First-principles data

When beta-bismuth(I) iodide (#12) is calculated with PET-OMat-S+D3(BJ) (machine-learned potential), the mean atomic volume is 39.3 A^3/atom. As measured, it has a volume of 39.78 Å³/atom (diffraction).
We ran rSCAN on WNbSb2 (#187) and found that its mean atomic volume is 20.4 A^3/atom.
When SbSn2 (#3) is calculated with PBE (remark: doubtful: it includes the strain energy of another functional's geometry), the formation energy is 0.07 eV/atom.
When ordered Sn0.5Ge0.5Se (#31) is calculated with rev-vdW-DF2 (remark: doubtful), the me* is 0.22 m_e.
When ordered InP0.875As0.125 (#146) (uniaxial [0001] strain of -3.6%) is calculated with PBE0@PBE (remark: doubtful: the step to a band edge, which was taken from another method's bands, may not hold here), the calculated lowest direct bandgap is 0.460 eV.
When Pb2SnCd2S5 (#160) is calculated with PW91, the formation energy is -0.51 eV/atom.
We ran r2SCAN on InBGe (#194) (remark: doubtful: the k-mesh, or the interpolation on it, may be too coarse) and found that its electronic density of states near the Fermi level (within about 0.2 eV) is 0.271 states/eV per atom.
We ran SevenNet-l3i5 (machine-learned potential) on KBiO2 (P63/mmc) and found that its formation energy is -1.07 eV/atom.
We ran PBE on ordered W0.5Mo0.5N (#156) ((0001) plane strained biaxially by -1%) and found that its mean atomic volume is 10.0 A^3/atom.
We ran PBE0 on titanium orthosilicate (#3) and found that its calculated E_gap is 6.49 eV.
We ran PBEsol on betaII-trilithium vanadate (under 12 GPa pressure) and found that its length of lattice vector a is 6.395 Å, its b lattice parameter is 5.464 Å, its cell parameter along the c axis is 4.007 Å, its ρ_calc is 3.220 g/cc, its mean NN distance is 1.777 Å and its d_min(V–first shell) is 1.715 Å. When Li3VO4 (Pmn21) is measured, a = 6.336, b = 5.456, c = 4.96 Å (powder X-ray diffraction, on the paper's own axes).
When HfZr2AlN4 (#25) is calculated with r2SCAN, the electronic density of states near the Fermi level (within about 0.2 eV) is 0.242 states/eV per atom.
We ran r2SCAN on Al5N4As (#82) and found that its calculated lowest direct bandgap is 2.384 eV.
We ran GW (G0W0 from PBE) on ordered Sn0.25Si0.75O2 (#12) and found that its calculated lowest direct bandgap is 5.317 eV.
When Hf3TiVN5 (Imm2) (-1% uniaxial strain along [010]) is calculated with PET-MAD-S 1.6 (machine-learned potential), the mean atomic volume is 10.6 A^3/atom.
We ran SevenNet-0 (machine-learned potential) on ilmenite-type lithium metatantalate and found that its formation energy is -2.71 eV/atom. As measured, LiTaO3 (rhombohedral, R3c) has a formation enthalpy of -1416 kJ/mol (powder, 298 K, oxide melt solution calorimetry with thermochemical cycle).